First-principles data

r²SCAN+rVV10 predicts that scheelite-type barium tungstate [I4₁/a] has a bulk elastic modulus of 68 GPa. In the lab, it shows a bulk modulus of 57 GPa (scheelite, powder x-ray diffraction under pressure).
r²SCAN+rVV10 predicts that Sc₆Se₂S [P-31m] has a magnetization M of 0.00 μB/atom.
the study of adsorption in HSE06 (starting from r²SCAN's structures) gives a (11-21)-oriented Sc₃CuAl₃Si₂ surface [P-62m] a ΔE_ads(CH₃) at the HSE06 level of -0.14 eV.
r2SCAN meta-GGA gives FeNi₅Al₂ [P4/mmm] a formation energy from the elements of -0.38 eV atom⁻¹.
r2SCAN meta-GGA gives a (11-20)-oriented ZnAlSbTe surface [R3m] a γ_surf of 0.48 J/m^2.
r²SCAN+rVV10 predicts that Sc₅Ru [C2/m] has a magnetization M of 0.00 μB/atom.
r2SCAN meta-GGA predicts that monoclinic rubidium tantalate has a magnetization M of 0.00 μB/atom.
r2SCAN meta-GGA gives magnesium hafnate [R-3] a V/N of 11.5 Å³/atom.